First-principles data

[HSE06 hybrid DFT] Sr4P2ClBr in P2/m: lattice constant a = 7.730 Å, lattice constant b = 4.446 Å, lattice constant c = 7.703 Å, density = 3.510 g/cm³, mean distance to the nearest neighbour = 3.071 Å, β of the conventional cell = 109.4 °
[r2SCAN meta-GGA] Ta3B2 in P4/mbm, P substituting for B, 1 in 12: lattice constant a = 6.220 Å, lattice constant c = 3.308 Å, mean distance from the doped site to its nearest neighbour = 2.093 Å, change in volume per atom = 1.578 %
[HSE06 hybrid DFT] BaCaHf2O6 in Imm2: lattice constant a = 5.837 Å, lattice constant b = 8.139 Å, lattice constant c = 5.786 Å
[HSE06 hybrid DFT] Ra2MgSb2 in Ibam, no. 72, germanium-for-antimony substitution (GeSb), on 1 of 12 sublattice sites: lattice constant a = 7.599 Å, lattice constant b = 14.65 Å, lattice constant c = 7.184 Å, mean distance from the doped site to its 2 nearest neighbours = 2.785 Å, change in volume per atom = -0.623 %
[DFT (PBEsol)] Ca2CuFeO3Se in P4/nmm, no. 129: lattice constant a = 3.796 Å, lattice constant c = 15.16 Å, density = 4.965 g/cm³, mean distance to the nearest neighbour = 2.149 Å, shortest distance between two atoms = 1.905 Å; vs experiment: a = 3.864, c = 15.315 Å (300 K, synchrotron powder X-ray diffraction)
[r2SCAN meta-GGA] WMoC2 in Imm2, no. 44, sulfur-for-carbon substitution (SC) (next to 4 Mo and 2 W), on 1 of 16 sublattice sites: lattice constant a = 2.933 Å, lattice constant b = 11.40 Å, lattice constant c = 5.079 Å, mean distance from the doped site to its 6 nearest neighbours = 2.297 Å, change in volume per atom = 2.269 %
[r2SCAN meta-GGA] β-Mn-type Mo3Al2C, tungsten-for-molybdenum substitution (WMo), on 1 of 12 sublattice sites: lattice constant a = 6.852 Å, change in volume per atom = -0.027 %
[r2SCAN meta-GGA] Nb3Zn in Pm-3n, Hg substituting for Zn, 1 in 8: lattice constant a = 5.165 Å, mean distance from the doped site to its 12 nearest neighbours = 2.961 Å, change in volume per atom = 1.012 %
[HSE06 hybrid DFT] chalcopyrite silver aluminum sulfide: lattice constant a = 5.741 Å, lattice constant c = 10.39 Å; vs experiment: a = 5.7 Å (chalcopyrite, 300 K)
[r2SCAN meta-GGA] In7P2Sb5 in P1, Ge substituting for Sb (site 5 of 5), 1 in 10: lattice constant a = 4.438 Å, lattice constant b = 7.758 Å, lattice constant c = 13.52 Å, mean distance from the doped site to its 4 nearest neighbours = 2.630 Å, change in volume per atom = -1.660 %
[r2SCAN meta-GGA] Cd2HgZn2S5 in Cm, no. 8: lattice constant a = 13.28 Å, lattice constant b = 3.995 Å, lattice constant c = 9.888 Å
[r2SCAN meta-GGA] rock-salt TaC in Fm-3m, Ti substituting for Ta, 1 in 27: lattice constant a = 4.459 Å, mean distance from the doped site to its 6 nearest neighbours = 2.227 Å, change in volume per atom = -0.222 %